## NaCl-type BaO, (110) face, 7.8 Å slab
DFT (PBEsol) results
slab thickness d between the centres of the outermost atoms: 5.859 Å
minimum interatomic distance: 2.489 Å

## Bi3 Se4 in R-3m, sheet, 1-layer slab
DFT (LDA) results
WF: 4.7 eV

## half-Heusler LiInSn, germanium dopant on an indium site (Ge_In), 1 out of 8
PW91 results
remark: doubtful: it includes the strain energy of another functional's geometry
substitutional energy: 0.7 eV

## Ag1 Cu1 Pt1 Zn1, (110) film, ≈9-Å-thick layer with the outermost Ag substituted by Pd, indices in the ordered crystal's lattice basis
DFT (PBEsol) results
WF: 5.0 eV

## Al2 Nb1 Ru4 Ti1 in R-3m, germanium dopant on an aluminum site (Ge_Al), 1 out of 8
r²SCAN+D3(BJ)+SOC results
remark: doubtful
average DOS within approximately ±0.4 eV of the Fermi level: 0.361 states/eV per atom

## Cl2 I2 Mn1 Pb1 in P2/m, sheet, 2-layer stack
DFT (r2SCAN) results
largest atomic spin magnetic moment: 4.522 Bohr magnetons

## tetragonal HfO2
DFT (r2SCAN) results
theoretical band gap: 5.3 eV
lab value: HfO2 (P21/c): band gap 5.9 eV

## Co1 Mn2 Ni1 P2 in P21/m, (010) face, 5.1 Å slab
revPBE results
remark: doubtful: it includes the strain energy of another functional's geometry
surface energy γ: 1.8 J/m²

## Ge5 Sn3 in P-43m
CHGNet 0.3.0 (machine-learned potential) results
mixing energy relative to Sn and Ge in the Fd-3m structure: 10.34 meV per atom

## Ba2 Nb1 O6 Sn1 in P4/mmm, neutral vacant barium site (Va_Ba), cell size N_atoms = 30
DFT (PBE) results
remark: doubtful
average DOS within approximately ±0.4 eV of the Fermi level: 0.048 states/eV per atom

## BiSb3S4Br4 in Pm
PBE+D3(BJ) results
orientationally averaged effective hole mass (harmonic average): 0.781 m0
SbSBr–BiSBr mixing energy (Pnma endmembers as reference): 1.079 meV per atom

## Ni1 Si4 Ti3 in Pmc21, tantalum dopant on a titanium site (Ta_Ti) (site 3 of 3), 16.7% Ta-doped
DFT (LDA) results
average DOS within approximately ±0.4 eV of the Fermi level: 0.553 states/eV per atom

## Mg1 O2 Zn1 in P3m1, (11-20) face, 4.9 Å slab
DFT (PBE) results
electron affinity: 3.4 eV

## Ga1 In1 Se1 Te1 in R3m, sheet, 1-layer slab
PBE+D3(BJ) results
effective mass of electrons: 0.15 m0

## Hf1 Si1 in P63/mmc
PET-OMAD-S (machine-learned potential) results
formation energy per atom: -0.5 eV per atom
lab value: Hf1 Si1 (Pnma): formation enthalpy -142 kJ/mol (298 K)

## Al5 As4 Sb1 in R3m
DFT (PBEsol) results
lowest zone-centre optic mode frequency (negative when imaginary): 42.12 cm-1

## As2 S3 Sb2 Se1 Te2, sheet
DFT (PBEsol) results
remark: doubtful: the cell and its end members may not have kept one structure
mixing energy relative to isostructural As2Sb2SeTe5 and As2Sb2SeS5 sheets: 44.95 meV per atom

## B2 Fe1 Ni1 in Pmn21, (100) face, 9.2 Å slab
WC results
remark: doubtful: it includes the strain energy of another functional's geometry
surface energy γ: 3.3 J/m²

## pyrite-type PtP2 in Pa-3, (001) face, 11.4 Å slab
DFT (PBEsol) results
electron affinity: 5.2 eV

## BaCaPb2Ti4O12 in Amm2
DFT (PBE) results
G_VRH: 41.76 GPa
Young's modulus E in the Hill approximation: 103.6 GPa
maximum zone-centre vibrational frequency of the computational cell: 793.0 cm-1
BaPbTi2O6–CaPbTi2O6 mixing energy (Pmm2 endmembers as reference): -0.984 meV per atom
Voigt-Reuss-Hill Poisson ratio ν_VRH: 0.240
longitudinal acoustic velocity (polycrystalline average): 4.560 km/s

## Cd2ZnTe3 in I-4m2
DFT (PBE) results
V/N: 34 Å^3/atom

## Br6 Ce1 La1 in P-6
DFT (PBE) results
largest atomic spin magnetic moment: 0.994 Bohr magnetons

## Cd1 Hg1 Te3 Zn1 in P3m1
HSE06@PBE results
theoretical widest band gap in the vicinity of the Fermi level: 0.848 eV
theoretical energy separation between the highest filled and lowest empty states: 0.848 eV

## Hg3 S2 Te1 in P3m1
DFT (r2SCAN) results
V/N: 29 Å^3/atom